{"compound": "KRb3Al4As4O2", "space_group": "P1", "method": "SevenNet-0+D3(BJ) (machine-learned potential)", "mean atomic volume [Å³/atom]": 23.8}
{"compound": "double perovskite Cs2NaYCl6", "method": "LDA", "mean atomic volume [Å³/atom]": 28.0, "experiment": "volume 30.97 Å³/atom (diffraction)"}
{"compound": "Sr2La4Sn3O2", "space_group": "No. 139", "method": "r2SCAN", "mean atomic volume [Å³/atom]": 30.1}
{"compound": "Ti5Cu", "space_group": "Cmmm", "method": "r2SCAN", "mean atomic volume [Å³/atom]": 16.2}
{"compound": "BaAg2SiSe2Te2", "space_group": "No. 42", "method": "HSE06", "mean atomic volume [Å³/atom]": 29.5}
{"compound": "ordered Ru2Si0.25Ge0.75", "space_group": "No. 6", "method": "PBEsol", "mean atomic volume [Å³/atom]": 13.4}
{"compound": "NbPd5Ag2", "space_group": "No. 69", "method": "MACE-MPA-0 (machine-learned potential)", "mean atomic volume [Å³/atom]": 16.2}
{"compound": "ordered Ta0.5Nb0.5Te4", "space_group": "No. 89", "method": "SCAN", "mean atomic volume [Å³/atom]": 29.7}
{"compound": "SrCaCu2As2", "space_group": "P-3m1", "method": "HSE06", "mean atomic volume [Å³/atom]": 21.3}
{"compound": "Sc2Rh4TlAl", "space_group": "No. 123", "method": "HSE06", "mean atomic volume [Å³/atom]": 15.7}
{"compound": "Al5P2AsSb2", "space_group": "No. 44", "method": "SevenNet-0 (machine-learned potential)", "mean atomic volume [Å³/atom]": 24.5}
{"compound": "Cr2Al3", "space_group": "No. 213", "method": "r2SCAN+rVV10", "mean atomic volume [Å³/atom]": 13.4}